Within r²SCAN, Hf₂BI (P6₃/mmc, No. 194) is found to have a modulus of rigidity (G) of 65.9 GPa and an E-modulus of 159 GPa.

Within r²SCAN, ReNiOs (P2₁/m, No. 11) is found to have a modulus of rigidity (G) of 160 GPa and an E-modulus of 418 GPa.

Within PBE, Ti4MoAl3 (R-3m) is found to have a modulus of rigidity (G) of 37.6 GPa and an E-modulus of 103 GPa.

Within r2SCAN+rVV10, orthorhombic Ga₂Se₃ is found to have a modulus of rigidity (G) of 24 GPa and an E-modulus of 58 GPa. When Ga2Se3 (F-43m) is measured, the Young's modulus is 60.5 GPa (Berkovich nanoindentation).

Within r²SCAN, V₄InGeC₂ (P-6m2, No. 187) is found to have a modulus of rigidity (G) of 111 GPa and an E-modulus of 276 GPa.

MgAu₆Sb (P4/mmm, No. 123) was studied in r2SCAN+rVV10, where its modulus of rigidity (G) equals 16.7 GPa and its E-modulus equals 48 GPa.

Within r²SCAN, ThRhSn (P-62m) is found to have a modulus of rigidity (G) of 53 GPa and an E-modulus of 139 GPa.

Within r²SCAN, ReAlGe (P4/nmm, No. 129) is found to have a modulus of rigidity (G) of 161.8 GPa and an E-modulus of 384 GPa.

Within r²SCAN, AlReTcO₆ (P4₂nm, No. 102) is found to have a modulus of rigidity (G) of 129 GPa and an E-modulus of 334 GPa.

CeIr₃ (R-3m, No. 166) was studied in PBE, where its modulus of rigidity (G) equals 46.8 GPa and its E-modulus equals 131 GPa.

Within r²SCAN, Heusler Ni₂TiIn is found to have a modulus of rigidity (G) of 51 GPa and an E-modulus of 139 GPa.

Pr₂Zn₆Ge₃ (P-62m, No. 189) was studied in PBE, where its modulus of rigidity (G) equals 50.3 GPa and its E-modulus equals 123 GPa.

Within r²SCAN, LaRuCuP₂ (P4/nmm, No. 129) (ISPIN = 1) is found to have a modulus of rigidity (G) of 55 GPa and an E-modulus of 142 GPa.

Within r2SCAN+rVV10, Cs2Ag2TiS4 (P42/mcm) is found to have a modulus of rigidity (G) of 16.1 GPa and an E-modulus of 41 GPa.

Within r²SCAN, BaP2N4 (I-4m2) is found to have a modulus of rigidity (G) of 32.4 GPa and an E-modulus of 87 GPa.

CaTa2O4 (Pnnm) was studied in r²SCAN, where its modulus of rigidity (G) equals 113 GPa and its E-modulus equals 279 GPa.

Within r²SCAN, Ta2Os2Ga (R-3m) is found to have a modulus of rigidity (G) of 119 GPa and an E-modulus of 310 GPa.

Within r2SCAN+rVV10, RbTaN₂Br₆ (I-4m2, No. 119) is found to have a modulus of rigidity (G) of 5 GPa and an E-modulus of 13 GPa.

Within r²SCAN, Ba₂ZnN₂ (I4/mmm, No. 139) is found to have a modulus of rigidity (G) of 25 GPa and an E-modulus of 65 GPa.

Within r²SCAN, HfMoSn₄ (F222, No. 22) is found to have a modulus of rigidity (G) of 45 GPa and an E-modulus of 117 GPa.

RbP2N3S (C2/m) was studied in r2SCAN+rVV10, where its modulus of rigidity (G) equals 20 GPa and its E-modulus equals 51 GPa.

delafossite AgCoO₂ (R-3m, No. 166) was studied in PBE, where its modulus of rigidity (G) equals 54 GPa and its E-modulus equals 146 GPa.

Within r²SCAN, EuYON (P4/mmm, No. 123) is found to have a modulus of rigidity (G) of 91 GPa and an E-modulus of 222 GPa.

Within r2SCAN+rVV10, LiCdAlF₆ (R-3, No. 148) is found to have a modulus of rigidity (G) of 12 GPa and an E-modulus of 30 GPa.

Within r²SCAN, MgNi3Be2 (P6/mmm) is found to have a modulus of rigidity (G) of 76 GPa and an E-modulus of 193 GPa.

Within r2SCAN+rVV10, Sc₃CNCl₂ (R3m, No. 160) is found to have a modulus of rigidity (G) of 37 GPa and an E-modulus of 94 GPa.

CePt₃ (Pm-3m, No. 221) was studied in r²SCAN, where its modulus of rigidity (G) equals 69 GPa and its E-modulus equals 185 GPa.

Within r²SCAN, NaLuS₂ (P-3m1, No. 164) is found to have a modulus of rigidity (G) of 32 GPa and an E-modulus of 79 GPa.

CoBO₃ (P6₃/m, No. 176) was studied in r2SCAN+U, where its modulus of rigidity (G) equals 72 GPa and its E-modulus equals 175 GPa.

K₂RuCuAs₂ (P-4m2, No. 115) was studied in r²SCAN, where its modulus of rigidity (G) equals 15 GPa and its E-modulus equals 39 GPa.

TaNi8 (I4/mmm) was studied in PBE, where its modulus of rigidity (G) equals 86 GPa and its E-modulus equals 227 GPa.

Within r²SCAN, MoCr₃Si₈ (P4/mmm, No. 123) is found to have a modulus of rigidity (G) of 188.2 GPa and an E-modulus of 436 GPa.